Computed values

Calculations on chalcopyrite ZnSiP2 (+0.8% uniaxial deformation along [100]) with PET-OMat-S (machine-learned potential) yield a cell volume per atom of 19.4 Å³ per atom.
With r2SCAN, we obtain for GaSi3C3N [Pm] a cell volume per atom of 10.5 Å³ per atom.
Calculations on Cr3Si-type Mo3Si with r2SCAN+rVV10 yield a cell volume per atom of 14.5 Å³ per atom. Measurements on it find a volume of 14.61 Å³/atom (diffraction).
With MACE-MPA-0 (machine-learned potential), we obtain for Na6OTe2 [Fm-3m] a cell volume per atom of 25.1 Å³ per atom.
With LDA, we obtain for IrPt4 [I4/m, no. 87] a cell volume per atom of 14.5 Å³ per atom.
With r2SCAN, we obtain for Sc2Ni2Ge [Immm, no. 71] (+1% (010) biaxial strain) a cell volume per atom of 15.8 Å³ per atom.
With HSE06, we obtain for YPdAs [F-43m, no. 216] a cell volume per atom of 21.1 Å³ per atom.
With OFR2, we obtain for AgCuAl4 [P4/mcc] a cell volume per atom of 15.8 Å³ per atom.
Calculations on MnP-type NiSi [Pnma, no. 62] (-2% uniaxial deformation along [100]) with HSE12 yield a cell volume per atom of 11.6 Å³ per atom. When unstrained NiSi (Pnma) is measured, the volume is 12.09 Å³/atom (diffraction).
Calculations on L12 MnNi3 (+1.6% (001) biaxial strain) with PBEsol yield a cell volume per atom of 10.9 Å³ per atom. As measured, unstrained MnNi3 (Pm-3m) has a volume of 11.60 Å³/atom (diffraction).
Calculations on NaNbS3 [R-3] with SevenNet-0+D3(BJ) (machine-learned potential) yield a cell volume per atom of 22.0 Å³ per atom.
With HSE06, we obtain for NiPtPd8Bi2 [C2/m, no. 12] (pressurized to 3 GPa) a cell volume per atom of 15.7 Å³ per atom.
Calculations on rutile IrO2 (+1% uniaxial deformation along [100]) with HISS yield a cell volume per atom of 10.3 Å³ per atom. Experimentally, unstrained IrO2 (P42/mnm) has a volume of 10.68 Å³/atom (diffraction).
Calculations on In7P3As3Sb [R3m, no. 160] with PET-MAD-S 1.6 (machine-learned potential) yield a cell volume per atom of 28.1 Å³ per atom.
With MACE-MPA-0 (machine-learned potential), we obtain for BaSr3Mg2As4 [Cm, no. 8] a cell volume per atom of 30.1 Å³ per atom.
Calculations on Ti3S2Se3Te [P3m1, no. 156] with LDA yield a cell volume per atom of 20.1 Å³ per atom.
With r2SCAN+rVV10, we obtain for IrCd2 [Fm-3m, no. 225] a cell volume per atom of 20.7 Å³ per atom.
Calculations on ordered Sn0.4Si0.6 [Imm2, no. 44] with r2SCAN+SOC yield a cell volume per atom of 25.5 Å³ per atom.
With LDA, we obtain for α-oxygen (O) a cell volume per atom of 14.4 Å³ per atom.
With r2SCAN, we obtain for LiMgP [R-3m, no. 166] a cell volume per atom of 18.1 Å³ per atom.
Calculations on Ni2PtPd [P4/mmm, no. 123] with SOGGA yield a cell volume per atom of 12.6 Å³ per atom.
With TM, we obtain for Al3GaPAsSb2 [Amm2, no. 38] a cell volume per atom of 24.9 Å³ per atom.
With AM05, we obtain for ScInN2 [P3m1] (-4.5% uniaxial strain along [1-100]) a cell volume per atom of 14.6 Å³ per atom.
Calculations on GeIBr [Pmn21, no. 31] with r2SCAN+rVV10 yield a cell volume per atom of 34.0 Å³ per atom.